* orthorhombic BaScAgS2Se [Cmcm, orthorhombic], Ag-site Mg (Mg(Ag)), 1 in 6: r2SCAN meta-GGA (remark: doubtful) substitution energy -1.42 eV
* BaZnSe2 [Pnma]: HSE06 hybrid DFT formation energy -1.54 eV/atom
* monoclinic Sc4FeBi [C2/c, monoclinic]: SevenNet-l3i5 (machine-learned potential) volume 22.2 Å³/atom
* orthorhombic SrAu2Ge2 [Fmmm, orthorhombic]: SevenNet-l3i5 (machine-learned potential) volume 22.4 Å³/atom [observed: SrAu2Ge2 (I4/mmm): volume = 21.05 Å³/atom (diffraction)]
* triclinic Ti8FeCo3In4 [P1, triclinic]: r2SCAN meta-GGA density 6.695 g/cm³, mean distance to the nearest neighbour 2.445 Å, lattice constant a 6.178 Å, lattice constant b 6.440 Å, lattice constant c 7.601 Å, mean distance from Co to its 9 nearest neighbours 2.541 Å
* hexagonal Ca6NiAs2 [P-62m, hexagonal]: optB88-vdW density of states within about 0.4 eV of the Fermi level 0.544 states/eV per atom
* cubic Ti2CrCo [Fm-3m, cubic]: vdW-DF-C09 density of states within about 0.2 eV of the Fermi level 0.979 states/eV per atom, mean Fermi velocity 2.745 10⁵ m/s, spin polarisation near the Fermi level -46.55 %, largest spin moment on one atom 0.607 μB
* orthorhombic VBiO3 [Pnma, orthorhombic], (100) slab, 11.2 Å film: r2SCAN meta-GGA magnetic moment 0.40 μB/atom
* tetragonal RbLiZnO2 [I-4m2, tetragonal]: r2SCAN meta-GGA lattice constant a 3.488 Å, lattice constant c 11.50 Å
* hexagonal Mo2S2SeTe [P-6m2, hexagonal]: r2SCAN+D3(BJ) calculated widest gap near the Fermi level 0.353 eV, calculated gap between filled and empty levels 0.353 eV
* Mn8Si [I4/mmm]: r2SCAN meta-GGA lattice constant a 7.392 Å, lattice constant c 3.483 Å, density 8.159 g/cm³, mean distance to the nearest neighbour 2.380 Å, mean distance from Si to its 12 nearest neighbours 2.512 Å
* tetragonal Mg3PtAu2 [P4/mmm, tetragonal], (101) slab, 9.1 Å film: r2SCAN meta-GGA density of states within about 0.2 eV of the Fermi level 0.336 states/eV per atom
* trigonal TaTi5C4Si2 [P-3m1, trigonal], neutral vacancy on the Ta sublattice (V(Ta)), 48-atom cell: r2SCAN meta-GGA density of states within about 0.4 eV of the Fermi level 0.296 states/eV per atom
* rhombohedral Sc4Pt3Ag [R-3m, rhombohedral], Sc-site W (W(Sc)) (8-fold site), 1 in 16: r2SCAN meta-GGA lattice constant a 4.660 Å, lattice constant c 23.17 Å, mean distance from the doped site to its 8 nearest neighbours 2.753 Å, change in volume per atom 0.036 %
* PtS2, Fe substituting for Pt in a sheet, 25% Fe: r2SCAN meta-GGA height between the outermost atoms 2.522 Å, mean distance from the doped site to its 6 nearest neighbours 2.313 Å, change in area per atom -2.622 %
* PtN2O2 [R-3m], Au substituting for Pt, 1 in 7: rVV10 (remark: doubtful: the cell isn't fully relaxed) substitution energy 2.38 eV